Computed values

| Compound | Symmetry | Case | Theory | Remark | Result | lab value |
|---|---|---|---|---|---|---|
| Ba2Au3Ge | Pmm2 | Pd substituting for Au (next to 3 Au), 16.7% Pd | DFT (r2SCAN) | - | unit-cell parameter a 4.469 Å; length of lattice vector b 4.666 Å; c lattice constant 8.014 Å; mean distance between the dopant and its 3 nearest neighbours 2.761 Å; relative change in volume per atom -1.055 % | - |
| Ru2Co3 | Immm | (001) surface, slab thickness = 12.6 Å | HISS | doubtful: the run may have ended in a false, metastable or unconverged electronic or spin state | density of electronic states g(E) within roughly 0.2 eV on either side of the Fermi level 0.367 states/eV per atom; DOS spin polarization near E_F -18.64 % | - |
| Sc2IrPd3Si4 | P-4m2 | neutral Si vacancy (site 2 of 3), 40-atom cell | r2SCAN+SOC | - | density of electronic states g(E) within roughly 0.4 eV on either side of the Fermi level 0.428 states/eV per atom | - |
| Au2In2SnBi | R3m | (11-20) surface, slab thickness = 6.9 Å | hybrid DFT (HSE06) | doubtful | density of electronic states g(E) within roughly 0.2 eV on either side of the Fermi level 0.414 states/eV per atom | - |
| CoTeO3 | Pnma | - | PBEsol+SOC | not the ground state | total magnetic moment per atom 0.60 Bohr magnetons per atom | - |
| CdHg2SeTe2 | Cmc21 | - | PET-MAD-S 1.6 (machine-learned potential) | - | formation energy per atom -0.36 eV atom⁻¹ | - |
| Th2N2S | P-3m1 | - | DD-RSH-CAM | - | calculated largest gap near E_F 2.757 eV; calculated HOMO-LUMO gap 2.757 eV | - |
| Mg2CuAl | P63/mmc | (0001) surface, 12.6 Å film | hybrid DFT (HSE06) | - | calculated energy band gap 0.00 eV | - |
| Bi4Sb2Se4Te5 | P1 | silicon replacing antimony (next to 4 Se and 2 Te), site fraction 1/4 | r2SCAN+rVV10 | - | calculated largest gap near E_F 0.251 eV; calculated HOMO-LUMO gap 0.000 eV | - |
| Sr2GeO4 | P2_1/c | bismuth replacing strontium (8-fold site), site fraction 1/8 | hybrid DFT (HSE06) | - | unit-cell parameter a 5.917 Å; length of lattice vector b 7.284 Å; c lattice constant 11.17 Å; mean distance between the dopant and its 8 nearest neighbours 2.737 Å; relative change in volume per atom 2.917 % | - |
| TiV2Si6 | C222 | (001) surface, slab thickness = 12.8 Å | DFT (LDA) | doubtful: it includes the strain energy of another functional's geometry | surface formation energy 2.53 J/m2 | - |
| BaLaTi2N5 | P4/mmm | - | DFT (r2SCAN) | - | unit-cell parameter a 3.979 Å; c lattice constant 8.122 Å; crystal density 5.707 g/cm3; nearest-neighbor distance averaged over all atoms 2.147 Å; avg. distance from Ti to its 5 NNs 2.019 Å | - |
| ordered InP0.8Sb0.2 | Cm | (010) surface, slab thickness = 4.2 Å | DFT (PBEsol) | - | surface formation energy 0.50 J/m2 | - |
| Nb5S2 | I4/mmm | neutral Nb vacancy (4-fold site), 35-atom cell, Nb-rich | DFT (r2SCAN) | - | formation energy E_f 1.38 eV | - |
| CV2 | Pbcn | (001) surface, 10.0 Å film | DFT (r2SCAN) | - | surface formation energy 3.34 J/m2 | - |
| In2Al5P4As3 | R3m | neutral In vacancy (site 2 of 2), 42-atom cell | DFT (r2SCAN) | - | maximum atom-resolved spin moment 0.443 μB | - |
| Sr3Ga4 | Immm | (100) surface, slab thickness = 10.7 Å | hybrid DFT (HSE06) | - | density of electronic states g(E) within roughly 0.2 eV on either side of the Fermi level 0.575 states/eV per atom | - |
| stannite Cu2CdSnSe4 | - | nitrogen replacing selenium, site fraction 1/16 | hybrid DFT (HSE06) | - | calculated largest gap near E_F 0.598 eV; calculated HOMO-LUMO gap 0.000 eV | undoped Cu2CdSnSe4 (I-42m): band gap 0.89 eV |
| Ru2ZnAl3 | P4/mmm | (101) surface, slab thickness = 11.7 Å | DFT (PBEsol) | - | density of electronic states g(E) within roughly 0.2 eV on either side of the Fermi level 0.356 states/eV per atom | - |
| Mn7FePd6Ni2 | C2 | - | hybrid DFT (HSE06) | not the ground state; doubtful: it includes the strain energy of another functional's geometry | formation energy per atom -0.48 eV atom⁻¹ | - |
| Ta2W2Mo | R-3m | vanadium replacing tungsten, site fraction 1/14 | DFT (PBEsol) | - | energy of substitution 0.23 eV | - |
| Ca2ZnGa6 | C2/m | (110) surface, slab thickness = 10.1 Å | DFT (r2SCAN) | doubtful: the cells may differ in a second way, such as a distortion that only some of them made, so their differences needn't come from the stated change | surface formation energy 0.84 J/m2 | - |
| Cu2SiSeTe2 | Cmc21 | (110) surface, 12.1 Å film | DFT (LDA) | - | ionization potential 5.05 eV | - |
| InTe | C2/m | - | PET-MAD-S 1.6+D3(BJ) (machine-learned potential) | - | volume 35.4 Å3/atom | InTe (Fm-3m): volume 29.22 Å³/atom (diffraction) |